Computed values

Q: What does GGA-PBEsol give for orthorhombic TiZrBa2O6 (Pmm2)?
A: The V/N is 13.7 Å3/atom.

Q: What does GGA-PBE give for trigonal Ni7RuSi4 (P-3m1)?
A: The V/N is 11.3 Å3/atom.

Q: What does rev-vdW-DF2 give for trigonal Sn2TiS3Se3 (P3m1) ((0001) biaxial strain, ε = -0.8%)?
A: The V/N is 23.0 Å3/atom.

When Mg (P63/mmc) is measured, the volume is 23.24 Å³/atom (diffraction).
Q: What does r²SCAN give for body-centered cubic Mg?
A: The V/N is 22.4 Å3/atom.

Q: What does GGA-PBEsol give for orthorhombic TaCu3As2I2 (Cmm2)?
A: The V/N is 23.8 Å3/atom.

Q: What does PET-OMat-S (machine-learned potential) give for trigonal Sn2AuRh (P-3m1)?
A: The V/N is 21.4 Å3/atom.

Task: estimate the GGA-PBE result for rhombohedral Bi2Cd2AuAg (R3m) ((0001) biaxial strain, ε = +0.5%).
Answer: V/N 26.6 Å3/atom

Measurements on unstrained SiO2 (C2221) find a volume of 15.08 Å³/atom (diffraction).
Task: estimate the GGA-PBE result for orthorhombic tridymite (SiO2) (C2221) (+2% biaxial strain in the (001) plane).
Answer: V/N 16.3 Å3/atom

Task: estimate the GGA-PBE result for B2 CdCa (Pm-3m).
Answer: V/N 28.4 Å3/atom

Task: estimate the MACE-MPA-0 (machine-learned potential) result for monoclinic Bi2Sn2Ni3 (Cm) ((010) biaxial strain, ε = -2%).
Answer: V/N 19.5 Å3/atom

Task: estimate the GGA-PBE result for Ag3Cu3Sn2 (Pm) (-1% uniaxial strain along [001]).
Answer: V/N 17.3 Å3/atom

Q: What does PBE+U give for monoclinic CrAgAs2O7 (C2)?
A: The V/N is 13.0 Å3/atom.

Q: What does PBE+D3(BJ) give for rhombohedral PtSO (R3m)?
A: The V/N is 16.8 Å3/atom.

Measurements on Ge (Fd-3m) find a volume of 22.64 Å³/atom (298 K, diffraction).
Q: What does LDA give for hexagonal-diamond Ge (P63/mmc)?
A: The V/N is 22.8 Å3/atom.

Experimentally, In (I4/mmm) has a volume of 26.14 Å³/atom (diffraction).
Task: estimate the GGA-PBE result for In (Im-3m).
Answer: V/N 27.7 Å3/atom

Experimentally, BiSbO4 (C2/c) has a volume of 12.86 Å³/atom (293 K, diffraction).
Q: What does GGA-PBE give for orthorhombic BiSbO4 (Cmmm)?
A: The V/N is 14.8 Å3/atom.